DFT results

compound, space group, case, lab value, functional, result
InSn, "P6_3/mmc, no. 194", -, -, r2SCAN, volume 29.0 A^3/atom
Ni3Cu3Sn2, "Pmm2, no. 25", -, -, PET-OMat-S (machine-learned potential), isotropic shear modulus μ (Hill approximation) 43.36 GPa; Young's modulus (Voigt–Reuss–Hill average) 117.7 GPa; Poisson's ratio (Voigt–Reuss–Hill average) 0.357; longitudinal sound speed in the polycrystalline material 4.591 km/s; shear sound speed (polycrystalline) 2.167 km/s; Debye characteristic temperature from elastic data 304.3 K
TiTaC2, "R-3m, no. 166", -, -, PBE, density of states within about 0.2 eV of the Fermi energy 0.295 states/eV per atom; mean magnitude of the group velocity on the Fermi surface 6.786 10⁵ m/s
Sn4S3Se, "Cmmm, no. 65", -, -, PBEsol, maximum distance from S to its first-shell neighbors 2.898 Å
GaAlPAs, "Pmm2, no. 25", -, -, HSE03, calculated E_g^dir 1.965 eV
Sc2LuAlO6, P-6m2, -, -, SCAN, ΔH_f -3.62 eV atom⁻¹
In4GaAsSb4, "R-3m, no. 166", P = 2 GPa, -, LDA, volume 24.4 A^3/atom
CuCo2AuSn2, "P-3m1, no. 164", -, -, PET-OMat-S (machine-learned potential), volume 15.4 A^3/atom
GeSSe, -, two-dimensional crystal, -, r2SCAN, EA 5.72 eV
SrMgH4, "Cmc2_1, no. 36", P = 6 GPa, -, mBJ, calculated E_g^dir 4.594 eV
WMo, "Ama2, no. 40", +2.4% uniaxial deformation along [010], -, r2SCAN, maximum distance from W to its first-shell neighbors 3.146 Å; mean strain normal to the load axis -0.802 %
Al3As2Sb, Imm2, +1% biaxial strain in the (001) plane, -, r2SCAN+D3(BJ), volume 24.8 A^3/atom
BaTiO3, Amm2, -, "BaTiO3 (tetragonal, P4mm): smallest direct gap = 3.05 eV (single crystal, 298 K, from k^2 extrapolation, optical absorption edge)", GW (G₀W₀@PBE), calculated E_g^dir 3.786 eV
GaBi, "F-43m, no. 216", in the GaSb lattice, -, PET-OMAD-S (machine-learned potential), isotropic shear modulus μ (Hill approximation) 12.03 GPa; Young's modulus (Voigt–Reuss–Hill average) 33.98 GPa; single-crystal elastic constant C11 73.62 GPa; single-crystal elastic constant C12 60.56 GPa; single-crystal elastic constant C44 18.08 GPa; Poisson's ratio (Voigt–Reuss–Hill average) 0.413
ZrTiPd2Si4, "Pm, no. 6", "biaxial ε_∥ = +1%, (100) plane", -, PET-OMAD-S (machine-learned potential), strain-induced change in total energy 1.325 meV per atom; half-trace of the in-plane stress tensor (compression negative) 1.337 GPa
CaCuP, "P6_3/mmc, no. 194", +3% uniaxial deformation along [0001], unstrained CaCuP (P63/mmc): a = 4.055 Å (X-ray diffraction), r2SCAN, lattice parameter a 3.993 Å; c-axis length 8.129 Å; ρ 3.982 g/cm^3; mean NN distance 2.561 Å; minimum first-shell distance around Ca 3.073 Å; maximum distance from Ca to its first-shell neighbors 3.073 Å